Computed values

[DFT-LDA] h-BN [P6₃/mmc]: atomic volume = 8.7 Å3/atom; vs lab value: volume 9.04 Å³/atom (diffraction)
[r²SCAN] orthorhombic Pb₂SnTiO₆ [Pmm2]: atomic volume = 13.2 Å3/atom
[PBE+D3(BJ)] W2Mo2S7Te [P3m1], +2.25% biaxial strain in the (0001) plane: atomic volume = 18.8 Å3/atom
[r²SCAN] monoclinic SnSi₂CGe₂ [Cm], +2.4% biaxial strain in the (001) plane: atomic volume = 19.5 Å3/atom
[GGA-PBEsol] tetragonal GaPO₄ [I4̄]: atomic volume = 15.0 Å3/atom; vs lab value: GaPO4 (P3121): volume 12.60 Å³/atom (173 K, diffraction)
[PBEsol+U] monoclinic RuFeTe₄ [P2/m]: atomic volume = 22.1 Å3/atom
[MACE-MPA-0 (machine-learned potential)] cubic Ni₂CuSn [F4̄3m], at 1.5 GPa: atomic volume = 13.2 Å3/atom; vs lab value: Ni2CuSn (Fm-3m) at ambient pressure: volume 13.05 Å³/atom (diffraction)
[GGA-PBEsol] In3PAs2 [P3m1], P3m1 order with 17% unlike pairs: atomic volume = 27.2 Å3/atom
[GGA-PBEsol] rhombohedral CaCo₄O₈ [R3̄m]: atomic volume = 11.2 Å3/atom
[SevenNet-0 (machine-learned potential)] tetragonal PbLaScO₄ [I4mm], -1.5% uniaxial strain along [001]: atomic volume = 15.2 Å3/atom
[GFN1-xTB (tight binding)] Ga2AlBAs4 [Pm], at 6 GPa: atomic volume = 19.0 Å3/atom
[GGA-PBE] orthorhombic In₂AlAs₂Sb [Imm2]: atomic volume = 29.9 Å3/atom